| formula | symmetry | functional | volume [Å³/atom] | experimental value |
|---|---|---|---|---|
| Y2Zn17 | R-3m | DFT-PBEsol | 15.2 | volume = 16.07 Å³/atom (diffraction) |